Calculations on rhombohedral La4Mg3Ga (R-3m, rhombohedral) (ε_[1-100] = -1.5%, uniaxial) with DFT (r2SCAN) yield an a of 5.482 angstrom, a length of lattice vector c of 27.24 angstrom, a theoretical density of 4.856 g/cc, an average distance from each atom to its closest neighbor of 3.293 angstrom, a minimum first-shell coordination distance d_min of Mg of 3.272 angstrom and a maximum distance from Mg to its first-shell neighbors of 4.026 angstrom. Calculations on tetragonal Cs2MgH4 (I4/mmm, tetragonal) ((100) biaxial strain, ε = +1.2%) with HISS yield a calculated minimum vertical band gap of 4.644 eV. Calculations on L12 CrPt3 (Pm-3m) with DFT (PBEsol) yield a net spin moment of 0.66 μ_B/atom. Experiment gives CrPt3 (Pm-3m) a saturation moment per atom of 0.63 μB (spontaneous magnetization). With vdW-DF-cx, we obtain for cubic barium yttrium oxide (Fd-3m, cubic) a conduction-band effective mass of 0.43 m0.